Calculated properties

Calculations on the point defect Pb_In (next to 4 P) in In2PAs (#115) (Pb doping level: 12.5%) with DFT (LDA) yield a lattice constant a of 4.227 angstrom, a unit cell dimension c of 11.92 angstrom, a mean distance between the dopant and its 4 nearest neighbours of 2.684 angstrom and a relative change in volume per atom of 2.977 %.

Calculations on the point defect V_Se[0] (site 3 of 4) in Zn6SSe4Te (#156) (supercell of 36 atoms) with DFT-PBEsol yield an average outward displacement of the defect's nearest neighbors of -0.284 angstrom and a maximum change in position of a host atom of 0.709 angstrom.

Calculations on B2 CuSc with DFT-r2SCAN yield a volume of 16.9 Å3/atom. Experiment gives it a volume of 17.26 Å³/atom (diffraction).

With DFT-HSE06, we obtain for Mo3WS4Se4 (R3m) a calculated band gap of 1.39 eV.

Calculations on the (100) surface of tetragonal zirconium(IV) oxide (7.2 Å thick layer) with DFT-PBE yield an electron affinity of 2.34 eV. As measured, ZrO2 (phase not stated) has an electron affinity of 2.07 eV.

Calculations on TlSbPBr (#160) with DFT-PBEsol yield a formation energy of -0.29 eV per atom.

Calculations on the (100) surface of gamma-TiCu (P4/nmm) (9.4 Å film) with DFT-PBE yield a mean nearest-neighbor separation of 2.577 angstrom, a slab thickness between the outermost nuclei of 7.708 angstrom and a shortest nearest-neighbor distance of 2.541 angstrom.

Calculations on titanium chromium tungsten nitride (Ti4CrWN6) (#12) with DFT-PBE yield a net spin moment of 0.18 Bohr magnetons per atom.

With DFT-PBE, we obtain for copper aluminum tungsten oxide (CuAlW2O8) (#15) a directionally averaged hole effective mass (harmonic mean) of 2.928 m_e.

With DFT-r2SCAN, we obtain for the (100) surface of Pd2GeSi (P21) (4.9 Å film) a mean density of states in a window of roughly ±0.2 eV centred on EF of 0.240 states/eV per atom.

With DFT-PBE, we obtain for the (100) surface of intermetallic MoCoNiCu (#119) (3.6 Å thick layer) a surface energy σ of 2.03 J/m².

Calculations on ferroelectric lithium metaniobate (#161) with DFT-r2SCAN yield a calculated band gap of 3.99 eV. Experiment gives it an optical gap of 3.7 eV (298 K).

With HSE06@PBE, we obtain for Ge2SeS (#6) a calculated band gap of 0.37 eV. As measured, Ge2SeS (alloy, Pnma) has a band gap of 1.38 eV (polarised absorption and photoreflectance).

With DFT (LDA), we obtain for C substituting for N (site 1 of 4) in CrMoN2 (P3m1) (25% C) (remark: doubtful) a mean density of states in a window of roughly ±0.4 eV centred on EF of 0.494 states/eV per atom.

With PW91, we obtain for the (001) surface of B33 ZrNi (Cmcm) (6.1 Å film) a mean density of states in a window of roughly ±0.2 eV centred on EF of 1.060 states/eV per atom.

Calculations on BST 50/50 (BaSrTi2O6) (#107) with SevenNet-0 (machine-learned potential) yield a formation energy of -3.15 eV per atom.